First-principles data

Formula & Symmetry & System & Theory & Result & measured \\
\hline
Mg$_{6}$S$_{2}$Se$_{5}$Zn & R3m, no. 160 & - & PBE0 & calculated lowest direct bandgap 3.741 eV & - \\
CdO & I4/m & +3.6% uniaxial strain along [100], other dimensions held & HSE & calculated lowest direct bandgap 1.547 eV; energy difference ΔE with respect to the unstrained lattice 9.067 meV/atom; uniaxial normal stress (compression negative) 4.157 GPa & unstrained CdO (rocksalt, Fm-3m): smallest direct gap 2.35 eV (direct optical gap) \\
BaCaMgTe$_{3}$ & Cmcm, no. 63 & -1.5% isotropic strain within the (100) plane & HSE & calculated lowest direct bandgap 2.267 eV & - \\
O$_{2}$Pb & Pnnm, no. 58 & - & HSE & calculated lowest direct bandgap 0.407 eV & - \\
monoclinic As$_{2}$Co & - & +1% axial strain in the [010] direction & HSE & calculated lowest direct bandgap 0.381 eV & unstrained As2Co (P21/c): band gap 0.35 eV (thermal gap, approximate) \\
TlHPbF6 & P1 & - & DD-r2SCANH & calculated lowest direct bandgap 4.257 eV & - \\
ordered Si$_{0.4}$Ge$_{0.6}$ & Imma, no. 74 & - & HISS+SOC & calculated lowest direct bandgap 1.200 eV & - \\
ordered Ga$_{0.4}$Al$_{0.6}$P & R3m, no. 160 & at 4 GPa & AM05 & calculated lowest direct bandgap 2.074 eV & - \\
ordered Ga$_{0.75}$Al$_{0.25}$P$_{0.25}$Sb$_{0.75}$ & Cm, no. 8 & (010)-plane biaxial strain: +2%, cell clamped out of plane & HSE & calculated lowest direct bandgap 0.544 eV & - \\
Ag$_{2}$S$_{3}$Si & Cc, no. 9 & -3% strain along [010], no Poisson relaxation & GGA-PBEsol & calculated lowest direct bandgap 1.350 eV & - \\
AlCu$_{2}$ScSe$_{4}$ & I-42m, no. 121 & +1.5% isotropic strain within the (001) plane & HSE & calculated lowest direct bandgap 2.418 eV; energy difference ΔE with respect to the unstrained lattice 2.257 meV/atom; mean biaxial stress (tension positive) 1.031 GPa & - \\
CdZn2Te3 & Cmc21 & - & revM11 & calculated lowest direct bandgap 6.244 eV & - \\
Ag$_{2}$I$_{4}$Sr & C2/m, no. 12 & - & DD-r2SCANH & calculated lowest direct bandgap 4.550 eV & - \\
R-Nb$_{2}$O$_{5}$ & C2/m, no. 12 & - & DFT-LDA & calculated lowest direct bandgap 2.857 eV & Nb2O5 (orthorhombic, Pbam): band gap 3.5 eV \\
Lu$_{2}$O$_{7}$Zr$_{2}$ & Fd-3m, no. 227 & using the La$_{2}$Zr$_{2}$O$_{7}$ cell parameters & HSE & calculated lowest direct bandgap 4.269 eV & - \\
MgLuAlO4 & Imma & -1% uniaxial strain along [010] & HSE & calculated lowest direct bandgap 5.104 eV & - \\
O$_{2}$Si & I-42d, no. 122 & - & SCAN+rVV10 & calculated lowest direct bandgap 6.466 eV & O2Si (P42/mnm): optical gap 8.75 eV (single crystal, 290 K, optical absorption threshold) \\
O$_{8}$Pb$_{3}$Ta$_{2}$ & R-3m, no. 166 & using the Ba$_{3}$Ta$_{2}$O$_{8}$ cell parameters & HSE & calculated lowest direct bandgap 4.365 eV & - \\
Cd$_{2}$MgS$_{3}$ & P3m1, no. 156 & - & GW (G₀W₀@PBE) & calculated lowest direct bandgap 2.518 eV & - \\
monoclinic HfO2 & P21/c & - & r²SCAN & calculated lowest direct bandgap 4.662 eV & smallest direct gap 5.61 eV (monoclinic, powder, 300 K, diffuse reflectance) \\
Bi2O3 & P-421c & - & vdW-DF-C09 & calculated lowest direct bandgap 1.559 eV & band gap 2.58 eV (β, tetragonal) \\
IrSnTe & P21/c & -3% biaxial strain in the (001) plane & HSE & calculated lowest direct bandgap 1.024 eV & - \\
ordered Cd$_{0.5}$Mg$_{0.5}$S & R3m, no. 160 & - & HSE & calculated lowest direct bandgap 2.784 eV & - \\
Bi$_{2}$OS$_{2}$ & Ibam, no. 72 & - & r²SCAN & calculated lowest direct bandgap 1.818 eV & Bi2OS2 (P4/nmm): optical gap 0.99 eV (from a Tauc plot that assumes a direct transition, at an unstated temperature, by diffuse reflectance, on a powder) \\